Al2Te3 (aluminum telluride) (space group #109) / WC / harmonic average of the effective mass of holes over crystal directions 0.382 m_e
IrCr8 (space group #139), +3% uniaxial strain along [001] / AM05 / calculated band gap E_g 0.00 eV
ordered ZrS0.2Se1.8 (space group #156), at 3 GPa / rVV10 / volume per atom 24.0 Å³ per atom
SnCu2Te3 (space group #44), +1% biaxial strain in the (010) plane / HISS / strain-induced change in total energy 1.836 meV atom⁻¹ / average in-plane stress (tensile positive) 1.004 GPa
Ru7Ta (space group #225) / PET-MAD-S 1.6 (machine-learned potential) / lowest q = 0 optical phonon frequency ν_opt (minus sign if imaginary) 73.70 cm⁻¹
Ti3GeO (space group Cmcm) / SevenNet-l3i5 (machine-learned potential) / compression modulus 169 GPa
CuRb2Cs3SbAs (space group #160) / PET-OMat-S (machine-learned potential) / lowest q = 0 optical phonon frequency ν_opt (minus sign if imaginary) 33.33 cm⁻¹
LiNaCsSb (space group #11) / HSE06 (remark: doubtful: it includes the strain energy of another functional's geometry) / formation energy per atom -0.53 eV atom⁻¹
In2O3 (indium oxide) (space group #12), at 5 GPa / PBEsol / volume per atom 11.9 Å³ per atom; vs measured: In2O3 (R-3c) at ambient pressure: volume = 12.61 Å³/atom (diffraction)
AlB3N4 (space group Amm2) / GFN1-xTB (tight binding) (remark: doubtful) / harmonic average of the effective mass of holes over crystal directions 1.632 m_e
ordered AgCNSe0.5S0.5 (space group #6) / PBEsol / harmonic average of the effective mass of holes over crystal directions 0.597 m_e
Pd3PtP (space group #12), +1% biaxial strain in the (001) plane / PBEsol / volume per atom 15.0 Å³ per atom
Pt2TiS3Se3 (space group #156) / v2-sregTM / calculated E_g^dir 0.406 eV
YCl3 (space group P63/m) / evGW0@r²SCAN / calculated band gap E_g 6.77 eV
Sb4TeSe3Cl4 (space group #156), -2.4% biaxial strain in the (0001) plane / HSE06+D3 / calculated E_g^dir 1.722 eV / harmonic average of the effective mass of holes over crystal directions 0.995 m_e / strain-induced change in total energy 5.568 meV atom⁻¹ / average in-plane stress (tensile positive) -1.258 GPa
CoRuBa2O6 (space group #12), on the lattice of Sr2RuCoO6 / r²SCAN / net spin moment 0.68 μ_B/atom